Ba6Lu2W3O18 (R-3m): calculated and measured properties

Volume: calculated: DFT-HSE06 14.56 Å³/atom; DFT-r2SCAN 14.57 Å³/atom | expt.: 14.50 Å³/atom (diffraction)